Calculated properties

MgZnO2 (space group R3m) by PET-OMat-S+D3(BJ) (machine-learned potential) => average lattice thermal conductivity at 300 K 44.79 W/mK, lattice thermal conductivity perpendicular to the c axis at 300 K 50.49 W/mK, c-axis lattice thermal conductivity at 300 K 33.37 W/mK, average lattice thermal conductivity of the isotopically pure crystal at 300 K 48.95 W/mK
cubic sodium lanthanum oxide (Na₃LaO₃) (space group Pm3̄m) by DFT (r2SCAN) => average lattice thermal conductivity at 300 K 6.236 W/mK, average lattice thermal conductivity of the isotopically pure crystal at 300 K 6.240 W/mK
zinc-blende CdSe (space group F4̄3m) by PET-OMat-S (machine-learned potential) => average lattice thermal conductivity at 300 K 10.37 W/mK, average lattice thermal conductivity of the isotopically pure crystal at 300 K 10.68 W/mK [experiment: CdSe (P63mc): thermal conductivity 9 W/(m K) (300 K, approximate)]
cubic mercury cadmium sulfide (Hg₃CdS₄) (space group P4̄3m) by DFT (PBEsol) (remark: doubtful) => average lattice thermal conductivity at 300 K 1.215 W/mK, average lattice thermal conductivity of the isotopically pure crystal at 300 K 1.222 W/mK
Al3GaN4 (space group Pm-3m) by DFT (r2SCAN) => average lattice thermal conductivity at 300 K 36.24 W/mK, average lattice thermal conductivity of the isotopically pure crystal at 300 K 36.58 W/mK
ZnO (space group P42/mnm) by PET-OMat-S (machine-learned potential) (remark: doubtful) => average lattice thermal conductivity at 300 K 24.61 W/mK, lattice thermal conductivity perpendicular to the c axis at 300 K 23.67 W/mK, c-axis lattice thermal conductivity at 300 K 26.49 W/mK, average lattice thermal conductivity of the isotopically pure crystal at 300 K 26.20 W/mK [experiment: ZnO (P63mc): thermal conductivity 42 W/(m K) (in the basal plane, 295 K, time-domain thermoreflectance), thermal conductivity 54 W/(m K) (single crystal, along c, 300 K); ZnO (wurtzite, P63mc): thermal conductivity 60 W/(m K) (300 K)]
MgCd2O3 (space group P-3m1) by PET-OMat-S (machine-learned potential) => average lattice thermal conductivity at 300 K 4.528 W/mK, lattice thermal conductivity perpendicular to the c axis at 300 K 4.681 W/mK, c-axis lattice thermal conductivity at 300 K 4.223 W/mK, average lattice thermal conductivity of the isotopically pure crystal at 300 K 4.579 W/mK
tetragonal Ge1 Si3 (space group P4̄m2), at 1.5 gigapascals by PET-MAD-S 1.6 (machine-learned potential) => average lattice thermal conductivity at 300 K 88.91 W/mK, lattice thermal conductivity perpendicular to the c axis at 300 K 94.89 W/mK, c-axis lattice thermal conductivity at 300 K 76.95 W/mK, average lattice thermal conductivity of the isotopically pure crystal at 300 K 99.29 W/mK [experiment: Si0.75Ge0.25 (alloy, amorphous): thermal conductivity 0.76 W/(m K) (298 K, cross-plane, sputtered film), thermal conductivity 0.76 W/(m K) (film, differential 3-omega)]
orthorhombic hafnium tin oxide (HfSnO₄) (space group Pmmm) by PET-OMat-S (machine-learned potential) => average lattice thermal conductivity at 300 K 20.84 W/mK, average lattice thermal conductivity of the isotopically pure crystal at 300 K 21.26 W/mK
rhombohedral Ge1 Si4 (space group R3̄m) by PET-OMat-S (machine-learned potential) => average lattice thermal conductivity at 300 K 61.06 W/mK, lattice thermal conductivity perpendicular to the c axis at 300 K 70.79 W/mK, c-axis lattice thermal conductivity at 300 K 41.58 W/mK, average lattice thermal conductivity of the isotopically pure crystal at 300 K 69.08 W/mK [experiment: Si0.8Ge0.2 (alloy, Fd-3m): thermal conductivity 9 W/(m K) (298 K, bulk alloy, approximate)]
macedonite (PbTiO₃), (110) in-plane biaxial strain of +1% by DFT (r2SCAN) (remark: doubtful) => average lattice thermal conductivity at 300 K 5.212 W/mK, c-axis lattice thermal conductivity at 300 K 3.697 W/mK, average lattice thermal conductivity of the isotopically pure crystal at 300 K 5.224 W/mK [experiment: unstrained PbTiO3 (P4mm): thermal conductivity 2 W/(m K) (single crystal)]
ZnAl2Se4 (space group I-42m) by DFT (r2SCAN) => average lattice thermal conductivity at 300 K 9.878 W/mK, lattice thermal conductivity perpendicular to the c axis at 300 K 10.45 W/mK, c-axis lattice thermal conductivity at 300 K 8.734 W/mK, average lattice thermal conductivity of the isotopically pure crystal at 300 K 10.31 W/mK